Calculated properties

Q: What does HSE06 hybrid DFT give for iodide of Millon's base (Hg2NI)?
A: The calculated band gap is 1.55 eV.

Q: What does AM05 give for Cs2GeBr5I (I4mm)?
A: The calculated band gap is 0.45 eV.

In the lab, bulk TiS3 (P21/m) shows a band gap of 1.3 eV.
Q: What does HSE06+D3 give for a sheet of TiS3 (Cmcm) (2-layer slab)?
A: The calculated band gap is 1.04 eV.

Task: estimate the WC result for a (0001) film of Pt3Zn2 (≈11-Å-thick layer, film plane {111} in the underlying cubic frame, outermost Pt exchanged for Ni).
Answer: calculated band gap 0.00 eV

Q: What does GGA-PBEsol give for Cu3SbTeSe3 (Cm)?
A: The calculated band gap is 0.00 eV.

Measurements on bulk Au2Al (phase not stated) find a band gap of 0 eV (metallic, no gap).
Task: estimate the SOGGA result for the (100) facet of Au2Al (Pnma) (10.2 Å thick film).
Answer: calculated band gap 0.00 eV

Task: estimate the HSE06 hybrid DFT result for the (111) surface of Pd3Ag (Pm-3m) (4.5 Å film).
Answer: calculated band gap 0.00 eV

Task: estimate the HSE06 hybrid DFT result for the (100) facet of La3AlO (Cmcm) (3.8 Å thick film).
Answer: calculated band gap 0.00 eV

Q: What does HSE06 hybrid DFT give for the (100) facet of Hf2CN (P4/nmm) (9.7 Å thick film)?
A: The calculated band gap is 0.00 eV.

Q: What does HISS give for the (100) facet of LiYS2 (I41/amd) (10.8 Å thick film)?
A: The calculated band gap is 3.52 eV.

Q: What does HSE12s give for the (101) facet of Y5RuAg4 (P4/mmm) (10.3 Å thick film)?
A: The calculated band gap is 0.00 eV.

Q: What does HSE06 hybrid DFT give for the (010) facet of MnCo2 (Cmcm) (6.3 Å thick film)?
A: The calculated band gap is 0.00 eV.

Task: estimate the r2SCAN meta-GGA result for Li2SiS3 (Imm2).
Answer: calculated band gap 2.00 eV

Q: What does GGA-PBEsol give for the (100) facet of Hf4CN (I41md) (3.8 Å thick film)?
A: The calculated band gap is 0.00 eV.

Q: What does HISS give for the (100) facet of Mg5HfAu6 (C2/m) (20.9 Å thick film)?
A: The calculated band gap is 0.00 eV.

Task: estimate the HSE06 hybrid DFT result for TaTi2WMo2 (P4/mmm).
Answer: calculated band gap 0.00 eV

Task: estimate the r2SCAN meta-GGA result for the (001) surface of RuNi4 (Immm) (12.4 Å film).
Answer: calculated band gap 0.00 eV

Task: estimate the GGA-PBEsol result for the (010) surface of Ir7Rh3 (C2/m) (3.8 Å film).
Answer: calculated band gap 0.00 eV

Task: estimate the r2SCAN+rVV10 result for the (110) facet of XA-type Fe2CoSi (5.9 Å thick film).
Answer: calculated band gap 0.00 eV

Q: What does HISS give for the (010) facet of Hf3Rh2CuGaAl2 (Amm2) (18.5 Å thick film)?
A: The calculated band gap is 0.00 eV.

Task: estimate the HISS+SOC result for BaCuBSe3 (C2/m).
Answer: calculated band gap 2.13 eV

Measurements on bulk HfO2 (phase not stated) find a band gap of 5.8 eV (approximate value).
Task: estimate the HISS+SOC result for the (101) facet of HfO2 (P42/nmc) (5.8 Å thick film).
Answer: calculated band gap 6.65 eV

Q: What does HSE06 hybrid DFT give for the (111) surface of Ti6In2O (Fm-3m) (9.5 Å film)?
A: The calculated band gap is 0.00 eV.

Q: What does optB88-vdW give for the (010) surface of SrScCuTe3 (P21/m) (6.3 Å film)?
A: The calculated band gap is 0.53 eV.

Task: estimate the HSE06 hybrid DFT result for the (11-20) surface of Ru5Pt (P-6m2) (5.4 Å film).
Answer: calculated band gap 0.00 eV

Q: What does N12 give for GeSbTe3 (Cm)?
A: The calculated band gap is 0.00 eV.

Experiment gives bulk Bi2Se3 (R-3m) an optical gap of 0.29 eV (295 K, onset of interband absorption in infrared transmittance).
Q: What does r2SCAN meta-GGA give for the (0001) facet of Bi2Se3 (R-3c) (13.0 Å thick film)?
A: The calculated band gap is 1.10 eV.

Q: What does HSE06 hybrid DFT give for HgGaAlS3Se (P1)?
A: The calculated band gap is 2.60 eV.

Task: estimate the HSE12s result for a (100) film of Y2Zn2Al (about 10 Å thick (on the ordered crystal's own axes), with Sc for the outermost Y).
Answer: calculated band gap 0.00 eV

Task: estimate the HSE06 hybrid DFT result for ordered HgSe0.5Te0.5 (I-42d).
Answer: calculated band gap 0.00 eV

In the lab, bulk AgSbS2 (phase not stated) shows a band gap of 1.72 eV.
Task: estimate the HSE06 hybrid DFT result for the (100) surface of AgSbS2 (Pnma) (12.3 Å film).
Answer: calculated band gap 1.32 eV

In the lab, HfZr2 (phase not stated) shows a band gap of 0 eV (a metal, no gap).
Task: estimate the MGGAC result for HfZr2 (P6/mmm).
Answer: calculated band gap 0.00 eV